MoAl2Cu in Pmmm by PET-OMat-S (machine-learned potential) -> volume 14.4 Å³/atom
TaNi6Tl in P4/mmm by r²SCAN+rVV10 -> volume 12.4 Å³/atom
9R-BaRuO3 in R-3m, +0.8% uniaxial strain along [0001] by SOGGA11 -> volume 14.5 Å³/atom; vs measured: unstrained BaRuO3 (R-3m): volume = 13.78 Å³/atom (diffraction)
YCuOSe in P4/nmm, at 2.5 GPa by HSE06 -> volume 16.0 Å³/atom
MnSi2 in P6422 by PBEsol -> volume 11.5 Å³/atom
TaMoCo6 in P4/mmm by EAM (force field) -> volume 12.3 Å³/atom
Si5C in I-4m2 by r2SCAN -> volume 16.5 Å³/atom
Ga3Al3P2Sb4 in P3m1, -0.75% strain applied along the [11-20] axis by r2SCAN -> volume 26.0 Å³/atom
Co2GeS4 in I-42m by PET-OMat-S (machine-learned potential) (remark: doubtful: it relaxed to a cell whose proportions differ from the given one's by over 8%) -> volume 19.0 Å³/atom
Sr2Cu2ZrSe5 in C2/m by MACE-MPA-0 (machine-learned potential) -> volume 23.9 Å³/atom
La2InGa3Al4 in Amm2, +1.6% strain applied along the [001] axis by SevenNet-l3i5 (machine-learned potential) -> volume 21.7 Å³/atom
GeSe2 in C2221 by r²SCAN+D3(BJ) -> volume 29.6 Å³/atom
LaYO2 in R-3m by TM -> volume 20.8 Å³/atom
wurtzite CdTe, +1% strain applied along the [0001] axis by HSE06 -> volume 35.5 Å³/atom; vs measured: unstrained CdTe (F-43m): volume = 34.01 Å³/atom (diffraction)
RhPdZnAl in P4mm by MACE-MPA-0 (machine-learned potential) -> volume 14.0 Å³/atom
Pd3In in Pm-3m, (111) biaxial strain, ε = +0.75% by r²SCAN+SOC -> volume 16.1 Å³/atom